formula; symmetry; system; method; volume [Å^3/atom]; lab value
PbSr; Cmcm; -; MACE-MPA-0 (machine-learned potential); 37.2; volume = 35.66 Å³/atom (diffraction)
Al2AsP; P3m1; -; DFT-LDA; 21.2; -
MgO3Zn2; P63mc; -; r²SCAN; 11.8; -
BaCaHf2O6; P4/mmm; -; GGA-PBE; 14.3; -
CoGePdSi; Pmn21; -; PET-OMat-S (machine-learned potential); 14.2; -
N6Nb5Ti; R32; -; PET-MAD-S 1.6 (machine-learned potential); 10.5; -
rock-salt TiN; Fm-3m; -; r²SCAN; 9.5; volume = 9.51 Å³/atom (diffraction)
AlB2N2P; Cm; +1% biaxial strain parallel to (001); r2SCAN+D3(BJ); 11.4; -
O8Ti3W; C222; -; GGA-PBEsol; 11.7; -
AgBi2In2; I4mm; -; PBE+D3(BJ); 25.9; -
zirconium titanate; P-421m; -; PET-OMat-S (machine-learned potential); 11.9; -
manganese; P4132; -; GGA-PBEsol; 10.6; Mn (I-43m): volume = 12.21 Å³/atom (298 K, diffraction)
NbO8Sc2Ta; P2; -; r²SCAN; 11.7; -
Ge6Pb2Si3Sn; P31m; -1.6% biaxial strain parallel to (0001); PET-OMat-S (machine-learned potential); 26.2; -
14H-SiC; P3m1; -; Tersoff (force field); 10.1; volume = 10.35 Å³/atom (diffraction)
ZrTi4Nb3N8; R3m; at 5 GPa; DFT-LDA; 9.7; -
LaMoP3; Ama2; under an applied pressure of 4 GPa; GGA-PBEsol; 18.4; -
β-Ga2O3; C2/m; +1.5% biaxial strain in the (001) plane; PBE+D3(BJ); 11.1; unstrained Ga2O3 (C2/m): volume = 10.44 Å³/atom (273 K, diffraction)
GeN8Si4Sn; Pm; uniaxial strain ∥ [100]: -2.4%; PET-OMAD-S (machine-learned potential); 11.5; -
SrHfBr2; P-3m1; -; GGA-PBEsol; 23.6; -
BaCaHfTiO6; I-4; at 5 GPa; PET-OMAD-S+D3(BJ) (machine-learned potential); 12.1; -
gallium-I; -; -; MACE-MPA-0 (machine-learned potential); 20.2; volume = 19.59 Å³/atom (diffraction)
Mn3Te4Zn; P-43m; -; r²SCAN; 31.4; -
CuO; Fm-3m; -; rSCAN; 9.3; CuO (C2/c): volume = 10.13 Å³/atom (diffraction)